DFT results

Formula & Symmetry & Case & Method & Remark & Result & measured \\
\hline
cubic intermetallic AuZn$_3$ & Pm$\bar{3}$m, No. 221 & - & rSCAN & doubtful & density of states within about 0.2 eV of the Fermi level 0.238 states/eV per atom & - \\
tetragonal lanthanum ruthenium aluminum oxide (La$_2$RuAlO$_6$) & I4/m, No. 87 & - & GGA-PBE & - & density of states within about 0.2 eV of the Fermi level 0.431 states/eV per atom; spin polarisation near the Fermi level -88.74 %; largest spin moment on one atom 0.703 μB & - \\
Cu8S7Se & P3m1 & - & LDA & - & formation energy -0.27 eV per atom & - \\
NaZnCO3F & P-6m2 & at 6 GPa & mBJ & - & mean electron effective mass 0.57 electron masses & - \\
cubic intermetallic SrBi$_3$ & Pm$\bar{3}$m, No. 221 & - & GGA-PBEsol & doubtful & volume 31.0 Å³ per atom & - \\
monoclinic TiMoSe$_3$Te & P2$_1$/m, No. 11 & under uniaxial strain of +1% in the [100] direction & LDA & - & volume 21.1 Å³ per atom & - \\
2H-tungsten diselenide & - & (0001)-plane biaxial strain: -0.75% & LDA & - & mean electron effective mass 0.43 electron masses & - \\
cubic gadolinium titanium carbide (Gd$_3$TiC) & Pm$\bar{3}$m, No. 221 & - & GGA-PBE & - & formation energy 0.09 eV per atom & - \\
monoclinic ordered Ga$_{0.75}$Al$_{0.25}$P$_{0.25}$As$_{0.75}$ & Cm, No. 8 & - & GGA-PBEsol & - & hole mass (harmonic mean over directions) 0.147 m_e & - \\
hexagonal HCdOCl & P6$_3$mc, No. 186 & - & SCAN & - & volume 14.9 Å³ per atom & volume = 14.87 Å³/atom (diffraction) \\
La2PtCdGe2 & P-6m2 & - & GGA-PBE & - & volume 24.9 Å³ per atom & - \\
monoclinic ordered Zr$_{0.5}$Ti$_{0.5}$Si & P2$_1$/m, No. 11 & - & RPBE & - & density of states within about 0.2 eV of the Fermi level 0.293 states/eV per atom & - \\
monoclinic tantalum diarsenide (TaAs$_2$) & C2/m, No. 12 & (010)-plane biaxial strain: -0.8% & PET-OMAD-S+D3(BJ) (machine-learned potential) & - & lowest optical phonon at the zone centre (negative if imaginary) 126.2 cm⁻¹ & - \\
SnSSe & - & 2D sheet, under an in-plane biaxial strain of -1.2% & PET-MAD-S 1.6+D3(BJ) (machine-learned potential) & without LO-TO splitting & highest zone-center phonon frequency 343 cm⁻¹ & - \\
ordered In$_{0.5}$Ga$_{0.5}$Se & - & 2D sheet, uniaxial strain of +3.2% parallel to the shortest primitive vector, no Poisson relaxation & HSE06@PBE & - & ionization potential 6.24 eV & - \\
hexagonal ordered W$_{0.5}$Mo$_{0.5}$PBr & P$\bar{6}$m2, No. 187 & P = 1 GPa & vdW-DF-cx & - & density of states within about 0.2 eV of the Fermi level 0.920 states/eV per atom & - \\